ordered Sn$_{1.5}$Ge$_{0.5}$C in P6$_{3}$mc, biaxially strained by -2.25% in the (0001) plane
functional: revTPSS
volume: 19.6 Å³ per atom

alpha-tin in Fd-3m
functional: r²SCAN
volume: 35.4 Å³ per atom
measured: volume = 34.19 Å³/atom (diffraction)

GaAlPSb in Pmm2
functional: PET-OMat-S+D3(BJ) (machine-learned potential)
remark: without LO-TO splitting
highest zone-center phonon frequency: 404 cm⁻¹

Pb$_{4}$Sn$_{2}$Bi$_{2}$O$_{13}$ in Imm2
functional: HSE
computed smallest direct gap: 2.491 eV

Cs2LiCr3F12 in R-3m
functional: r²SCAN
largest spin moment on one atom: 2.860 μB

PtPd$_{4}$RuSi$_{3}$ in Pm
functional: r²SCAN
remark: doubtful: it includes the strain energy of another functional's geometry
formation energy: -0.59 eV per atom

VRu$_{2}$TaO$_{8}$ in Cmm2
functional: r²SCAN
density: 7.359 g/cm³
mean distance to the nearest neighbour: 1.926 Å
lattice constant a: 6.613 Å
lattice constant b: 6.656 Å
lattice constant c: 5.763 Å
mean distance from the Ru site to its 6 nearest neighbours: 1.998 Å

Ta2Nb4C3 in Cm
functional: DFT-LDA
remark: doubtful: it includes the strain energy of another functional's geometry
energy relative to the C2/m order with 50% unlike pairs: -0.539 meV/atom

VSSe in P-3m1, on the lattice of TiSSe
functional: vdW-DF-cx
density of states at the Fermi level: 0.521 states/eV per atom
spin polarisation near the Fermi level: -50.28 %
largest spin moment on one atom: 0.794 μB

HfNbCSi in R3m
functional: PET-OMat-S (machine-learned potential)
lowest optical phonon at the zone centre (negative if imaginary): 131.4 cm⁻¹

ZrSnO$_{4}$ in Cmmm, biaxially strained by -3% in the (010) plane
functional: GGA-PBEsol
lattice constant a: 6.597 Å
lattice constant b: 6.936 Å
lattice constant c: 3.115 Å
density: 6.382 g/cm³
mean distance to the nearest neighbour: 2.026 Å
shortest distance from Sn to its first shell of neighbours: 1.998 Å

SnWO5 in Pm
functional: PBE0@PBE
computed smallest direct gap: 3.453 eV

Ge2Sc2S5 in P-3m1
functional: GGA-PBE
hole mass (harmonic mean over directions): 0.532 m_e

CaMg7Ge4 in P-43m, on the lattice of CaMg7Si4
functional: GGA-PBE
mean distance to the nearest neighbour: 2.780 Å
mean distance from the Ge site to its 8 nearest neighbours: 2.801 Å

L10 NiCu in P4/mmm
functional: GGA-PBE
bulk modulus: 168 GPa

ordered ZnSe$_{0.8}$Te$_{0.2}$ in I-4m2, +3% shear, axes [110] and [001]
functional: revTPSS
computed band gap: 1.18 eV

SrCaHf2O6 in P4/mmm
functional: DFT-LDA
volume: 13.3 Å³ per atom

Ruddlesden–Popper Ba$_{3}$Zr$_{2}$O$_{7}$
functional: optB88-vdW
formation energy: -3.56 eV per atom

Al$_{4}$P$_{2}$AsSb in Pmm2
functional: DFT-LDA
remark: doubtful: it includes the strain energy of another functional's geometry
formation energy: -0.42 eV per atom

Sr$_{2}$Co$_{2}$O$_{5}$ in P4/mmm, ferromagnetic
functional: GGA-PBE
net magnetic moment: 0.59 μB per atom

ordered CoSi$_{0.5}$Ge$_{0.5}$ in P4/mmm
functional: GGA-PBEsol
lattice constant a: 4.011 Å
lattice constant c: 2.808 Å
density: 8.034 g/cm³
mean distance to the nearest neighbour: 2.448 Å
shortest distance from Co to its first shell of neighbours: 2.448 Å
longest distance from Co to its first shell of neighbours: 2.448 Å

SrCaSn2O6 in P4/mmm
functional: rigid-ion Morse (force field)
shear modulus (Hill average): 92.49 GPa
Young's modulus (Hill average): 231.9 GPa
elastic constant C11: 299.6 GPa
elastic constant C12: 86.61 GPa
elastic constant C13: 84.87 GPa
elastic constant C33: 300.2 GPa

FeCo$_{2}$Ni in P4/mmm
functional: PET-OMat-S (machine-learned potential)
remark: without LO-TO splitting
highest zone-center phonon frequency: 275 cm⁻¹

In2Cu3Sn2 in C2/m
functional: GGA-PBE
density of states within about 0.2 eV of the Fermi level: 0.402 states/eV per atom

In$_{4}$B$_{2}$NSb$_{5}$ in P3m1
functional: GGA-PBEsol
formation energy: 0.22 eV per atom

MgGeN$_{2}$ (magnesium germanium nitride) in P3m1
functional: MS2
computed smallest direct gap: 0.328 eV
measured: MgGeN2 (Pna21): band gap = 4.28 eV (film, optical transmittance)

1T-tin diselenide
functional: r²SCAN+D3(BJ)
volume: 26.3 Å³ per atom
measured: volume = 25.74 Å³/atom (diffraction)

GePN$_{3}$ in Amm2, cell parameters taken from SnPN$_{3}$
functional: r²SCAN
computed band gap: 0.73 eV

NaMgNdHg in F-43m, +1% [001] uniaxial strain
functional: GGA-PBE
remark: not the ground state
density of states within about 0.2 eV of the Fermi level: 4.746 states/eV per atom
mean Fermi velocity: 0.647 10⁵ m/s
spin polarisation near the Fermi level: 79.20 %
largest spin moment on one atom: 3.482 μB

cubic perovskite strontium manganite
functional: GGA-PBEsol
remark: not the ground state
formation energy: -2.35 eV per atom

NaAsSeTe in P3m1
functional: PET-OMat-S (machine-learned potential)
formation energy: -0.25 eV per atom

BaCaSn2O6 in P4/mmm
functional: GGA-PBE
mean electron effective mass: 0.17 electron masses